## Fe4Al3Si [I4/mmm]
DFT-r2SCAN results
maximum local magnetic moment: 1.80 Bohr magnetons
μ_0M: 0.00 T
magnitude of the spin polarization at the Fermi level: 0.00 %
energy of the lowest non-ferromagnetic order relative to the ferromagnetic state: -37 meV per magnetic atom

## rhombohedral BiAlO3
DFT-HSE06 results
computed E_g: 4.06 eV

## Ba3Sb2O [Pbam], (010) surface
DFT-r2SCAN results
ionization energy: 1.79 eV

## Li2InBi [Fm-3m]
r2SCAN+rVV10 results
bulk modulus K: 35 GPa

## Nb2CrB2 [P4/mbm]
DFT-r2SCAN results
ρ_calc: 7.54 g/cm^3
ΔE vs. competing phases: 23 meV per atom
cohesive energy per atom: 6.40 eV/atom
D(E_F): 0.27 per eV per atom

## SrMoO3 [Imma]
DFT-r2SCAN results
maximum local magnetic moment: 0.80 Bohr magnetons
μ_0M: 0.00 T
magnitude of the spin polarization at the Fermi level: 0.00 %
energy of the lowest non-ferromagnetic order relative to the ferromagnetic state: -108 meV per magnetic atom

## double perovskite LiLa2NbO6, (011) slab
DFT-r2SCAN results
surface formation energy: 0.89 J m⁻²

## ScO2 [C2/m], (001) surface
r2SCAN+rVV10 results
surface formation energy: 1.38 J m⁻²

## KBaCoH6 [F-43m]
DFT-r2SCAN results
formation energy per atom: -0.47 eV/atom

## As2TeSe2 [Pmn21]
derived from diffusion Monte Carlo on cohesion (with LDA's fixed nodes) and from the RPA on formation and cohesion (on r2SCAN's orbitals) results
RPA underestimation of the cohesive energy: 0.11 eV/atom

## FeCo4Al [P3m1]
DFT-r2SCAN results
net magnetic moment μ: 1.61 μB per atom

## AuGa [Pnma]
revTPSS results
cell volume per atom: 17.1 Å3/atom
experiment: volume = 17.14 Å³/atom (diffraction)

## RbCr3S5 [C2/m], (20-1) slab
DFT-r2SCAN results
remark: may be polar
surface formation energy: 0.49 J m⁻²

## Co4GaSn3 [R3], (11-20) slab
DFT-r2SCAN results
surface formation energy: 1.08 J m⁻²

## Mn3Co3Ga2 [R3m]
DFT-r2SCAN results
formation energy per atom: -0.25 eV/atom

## Ba2PCl [R-3m], carriers: holes
a thermal average over PBEsol's bands (fitted to HSE06's, with spin-orbit coupling) results
remark: not converged
conductivity effective mass of holes from the HSE06 band structure: 3.950 m_e